DFT results

Task: estimate the DFT (PBEsol) result for the half-Heusler LiInSn(110) surface (7.1 Å film).
Answer: WF 4.2 eV

Task: estimate the PBE+rVV10L result for a (100)-oriented slab of TiMoSi<sub>2</sub> (about 8 Å thick (on the ordered crystal's own axes)).
Answer: WF 4.4 eV

Task: estimate the DFT (PBE) result for the Ti<sub>2</sub>ReRu(110) surface (Fm-3m, No. 225) (8.8 Å film).
Answer: WF 4.6 eV

Task: estimate the hybrid DFT (HSE06) result for a (001)-oriented slab of yttrium arsenide (about 12 Å thick, with Sc for the outermost Y).
Answer: WF 4.5 eV

Q: What does DFT-LDA give for the ordered Hf<sub>0.5</sub>Ti<sub>0.5</sub>N(110) surface (P4/mmm, No. 123) (6.5 Å film)?
A: The WF is 2.8 eV.

Q: What does DFT (r2SCAN) give for the ordered Si<sub>0.5</sub>Sn<sub>0.25</sub>Ge<sub>0.25</sub>(110) surface (P4/mmm, No. 123) (13.6 Å film)?
A: The WF is 4.5 eV.

Q: What does DFT-LDA give for the LaY(11-20) surface (P-6m2, No. 187) (8.9 Å film)?
A: The WF is 3.1 eV.

Task: estimate the r2SCAN+rVV10 result for a two-dimensional crystal of SnCuO<sub>2</sub> (Cm, No. 8) (2 layers).
Answer: WF 4.8 eV

Task: estimate the DFT (PBE) result for the FeNiB<sub>2</sub>(010) surface (Amm2, No. 38) (8.4 Å film) (remark: doubtful).
Answer: WF 4.7 eV

Q: What does DFT (PBE) give for the fluorite-type PtSn<sub>2</sub>(111) surface (3.8 Å film)?
A: The WF is 4.1 eV.

Q: What does DFT (PBEsol) give for the CoCu<sub>2</sub>(001) surface (I4/mmm, No. 139) (22.0 Å film)?
A: The WF is 4.7 eV.

Q: What does DFT-LDA give for the (001) surface of Fe (Fm-3m) (3.4 Å film) (remark: doubtful)?
A: The WF is 5.2 eV.
Experiment gives Fe (Im-3m) a work function of 4.67 eV ((001) face).

Q: What does DFT (PBEsol) give for the HfTa<sub>2</sub>C<sub>3</sub>(10-10) surface (P-3m1, No. 164) (11.0 Å film)?
A: The WF is 4.5 eV.

Q: What does DFT-LDA give for Bi substituting for W (site 1 of 2) in a sheet of W2MoS6 (16.7% Bi)?
A: The WF is 5.7 eV.

Task: estimate the DFT (PBEsol) result for the FeB-type titanium monosilicide(100) surface (9.7 Å film).
Answer: WF 3.0 eV

Q: What does revPBE+D3(BJ) give for the AuIn(110) surface (P4/mmm, No. 123) (13.0 Å film)?
A: The WF is 4.1 eV.

Task: estimate the DFT (r2SCAN) result for the (10-10) surface of TiCrAlC (P-3m1) (5.1 Å film) (remark: doubtful).
Answer: WF 4.4 eV

Q: What does WC give for the TiFeSb<sub>4</sub>(100) surface (I422, No. 97) (6.6 Å film)?
A: The WF is 4.8 eV.

Task: estimate the DFT (PBEsol) result for the rocksalt tin arsenide(001) surface (Fm-3m, No. 225) (17.1 Å film).
Answer: WF 4.4 eV

Q: What does DFT (PBEsol) give for the ordered PdSi<sub>0.5</sub>Ge<sub>0.5</sub>(010) surface (Pmc2<sub>1</sub>, No. 26) (12.3 Å film)?
A: The WF is 4.4 eV.

Task: estimate the DFT-LDA result for the AuAg<sub>3</sub>(001) surface (C2/m, No. 12) (9.8 Å film).
Answer: WF 5.0 eV

Q: What does DFT (PBEsol) give for the L11 NiCu(11-20) surface (6.2 Å film)?
A: The WF is 4.6 eV.

Q: What does DFT (PBEsol) give for the 4H-copper(0001) surface (6.2 Å film)?
A: The WF is 4.9 eV.
As measured, Cu (Fm-3m) has a work function of 4.8 eV (photoelectric).

Task: estimate the DFT (PBE) result for the tungsten carbide(001) surface (Cmcm, No. 63) (4.5 Å film).
Answer: WF 4.5 eV
Experiment gives WC (P-6m2) a work function of 3.6 eV (Richardson constant 2.7 A/cm2K2).